DFT results

ZnCd2Hg2Te5 (space group Cm) by HSE06 => computed minimum direct energy gap 0.95 eV, bandgap calculated with spin–orbit coupling (SOC) 0.66 eV
Nd2Sn2O7 (space group P21/c) by HSE06 (remark: 4f levels left out) => computed minimum direct energy gap 3.92 eV; vs experiment: Nd2Sn2O7 (pyrochlore, Fd-3m): band gap 3.5 eV
AgMgSb (space group I-4c2) by HSE06 => computed minimum direct energy gap 0.75 eV, bandgap calculated with spin–orbit coupling (SOC) 0.28 eV; vs experiment: band gap 0.16 eV (estimate from experiment)
LaAs2P3 (space group P21/m) by HSE06 => computed minimum direct energy gap 0.87 eV, bandgap calculated with spin–orbit coupling (SOC) 0.06 eV, mass per unit volume 4.65 g/cm3, ΔE vs. competing phases 19 meV atom⁻¹